Crystal, Symmetry, System, Method, Remark, Result, measured
As2Sb2S3Te3, Cm, -, LAK, doubtful: it includes the strain energy of another functional's geometry, enthalpy of formation 0.07 eV atom⁻¹, -
Ag2PbO2, C2/c, -, DFT-PBE, doubtful, orientationally averaged effective hole mass (harmonic average) 1.050 m_e, -
HfSn2SiO8, #12, -, SevenNet-0+D3(BJ) (machine-learned potential), -, compression modulus 208 GPa, -
In3GaP4, #160, "[0001] axis strained by +3%, remaining dimensions unchanged", DFT-PBEsol, -, average electron effective mass 0.04 m_e, -
LaAlTa2O8, #5, (100) plane strained biaxially by +2%, revPBE, -, calculated bandgap 3.52 eV, -
HfO2, P42/nmc, -, GW (G0W0@PBE), -, calculated bandgap 6.38 eV, HfO2 (phase not stated): band gap 6.0 eV
Ga2S2Se, #44, (100) plane strained biaxially by +2.4%, PET-MAD-S 1.6 (machine-learned potential), -, strain energy per atom 6.330 meV/atom; mean in-plane stress (negative in compression) 1.722 GPa, -
Al3As2Sb, #156, (11-20) plane strained biaxially by -3%, DFT-PBE, -, mean atomic volume 24.7 Å³/atom, -
Ge2SSe3, C2, +1.2% biaxial strain in the (001) plane, DFT (r2SCAN), doubtful, orientationally averaged effective hole mass (harmonic average) 0.575 m_e, -
rock salt lithium hydride, -, (111) plane strained biaxially by -1%, DFT-PBE, -, calculated lowest direct bandgap 2.950 eV, -
PbCaHf2O6, P4/mmm, -, MACE-MPA-0+D3(BJ) (machine-learned potential), -, lowest optical phonon frequency at Γ (imaginary shown as negative) -192.3 1/cm, -
layered perovskite distrontium ruthenate, #139, (001) plane strained biaxially by -0.75%, DFT-PBEsol, -, mean atomic volume 13.2 Å³/atom, unstrained Sr2RuO4 (I4/mmm): volume 13.60 Å³/atom (diffraction)
Ba2PbHfO6, Fm-3m, -, DFT-PBE, -, enthalpy of formation -2.49 eV atom⁻¹, -
4H-germanium, -, at 3 GPa, DFT (LDA), -, mean atomic volume 21.3 Å³/atom, "Ge (Fd-3m) at ambient pressure: volume 22.64 Å³/atom (298 K, diffraction)"
HfGe3O8, #71, same cell size and shape as TiGe3O8, DFT-PBE, -, "mean nearest-neighbor separation 1.897 Å; ⟨d_NN⟩ (Hf site, 6-fold coordination) 2.023 Å", -
NiHfF6, #225, -, DFT (LDA), -, maximum spin magnetic moment on a single atom 1.694 Bohr magnetons, -